Computed values

Task: estimate the DFT-PBEsol result for TiUCsTe$_5$ (Pmma) (+2.4% biaxial strain parallel to (001)).
Answer: first-shell Ti bond distance (max.) 3.106 Å and lattice strain Δd/d$_0$ of the (001) planes -1.085 %

Task: estimate the DFT-r2SCAN result for CsRbNbCl4Br2 (I-4m2) (+3% uniaxial strain along [001]).
Answer: length of lattice vector a 7.309 Å, c-axis lattice parameter 10.68 Å, volumetric mass density 3.568 g/cm3, average nearest-neighbor distance 2.730 Å, minimum distance from Cs to its nearest neighbors 3.655 Å and first-shell Cs bond distance (max.) 3.720 Å

Task: estimate the WC result for IrRu (P$\bar{3}$m1) (-2% biaxial strain parallel to (0001)).
Answer: Fermi-surface average of v$_F$ 5.261 10⁵ m/s

Q: What does r²SCAN+rVV10 give for AlGa$_2$ScN$_4$ (Pm) (external pressure of 4 GPa)?
A: The electron effective mass m* is 0.29 m0.

Q: What does vdW-DF2 give for AuMo$_3$ (Pm$\bar{3}$n)?
A: The mean atomic volume is 17.3 Å^3/atom.

Task: estimate the DFT-PBEsol result for Co$_5$VMo$_4$ (P4/mmm).
Answer: ΔH$_f$ -0.03 eV/atom

Task: estimate the r²SCAN+D4 result for C$_4$H$_7$BrINTe$_2$ (Cc) (external pressure of 9 GPa).
Answer: electron effective mass m* 1.20 m0

Task: estimate the DFT-r2SCAN result for D023 InPd$_3$ (-1.5% (110) biaxial strain, out-of-plane dimension fixed).
Answer: electronic density of states near the Fermi level (within about 0.2 eV) 0.351 states/eV per atom, strain energy E$_s$ 8.628 meV per atom and average in-plane stress (tensile positive) -5.934 GPa

Task: estimate the DFT-PBEsol result for PdNaSb (P6$_3$/mmc).
Answer: ΔH$_f$ -0.38 eV/atom

Q: What does DFT-PBEsol give for HfZrTi2N4 (R3m)?
A: The mean atomic volume is 10.5 Å^3/atom.

Q: What does vdW-DF-C09 give for Cu$_3$AsSe$_4$ (P$\bar{4}$3m)?
A: The electronic density of states near the Fermi level (within about 0.2 eV) is 0.493 states/eV per atom.

Q: What does DFT-HSE06 give for NbScSrBaO$_6$ (R3) (remark: doubtful)?
A: The hole eff. mass (directional harmonic avg.) is 2.270 m0.

Task: estimate the DFT-PBEsol result for Hf3VFe4 (P4/mmm).
Answer: isotropic shear modulus μ (Hill approximation) 71.02 GPa, Hill Young's modulus E$_H$ 189.6 GPa, elastic stiffness coefficient c$_{11}$ 329.7 GPa, elastic stiffness coefficient c$_{12}$ 105.2 GPa, elastic stiffness coefficient c$_{13}$ 139.1 GPa and elastic stiffness coefficient c$_{33}$ 299.2 GPa

Q: What does DFT-PBEsol give for KTmSe2 (R-3m)?
A: The volumetric mass density is 5.442 g/cm3, the average nearest-neighbor distance is 2.946 Å, the length of lattice vector a is 4.140 Å, the c-axis lattice parameter is 22.57 Å and the K-site bond length averaged over the 6 nearest neighbours is 3.270 Å.
In experiments on it, a = 4.135, c = 22.749 Å (295 K, powder XRD).

Q: What does PBEsol+DMFT give for MoReGaC (P-3m1) (on the lattice of MoMnGaC)?
A: The maximum long-time d-shell magnetic moment in the paramagnetic phase is 0.106 μ_B, the maximum instantaneous local moment of a d shell is 1.743 μ_B and the quasiparticle mass enhancement is 1.036.

Task: estimate the DFT-PBEsol result for FeZr$_2$Si$_2$ (C2/m).
Answer: electronic density of states near the Fermi level (within about 0.2 eV) 0.555 states/eV per atom, isotropic shear modulus μ (Hill approximation) 105.7 GPa, Hill Young's modulus E$_H$ 262.4 GPa, Poisson's ratio from the Hill-averaged bulk and shear moduli 0.242, longitudinal sound speed in the polycrystalline material 7.056 km/s and S-wave velocity of the polycrystalline material 4.118 km/s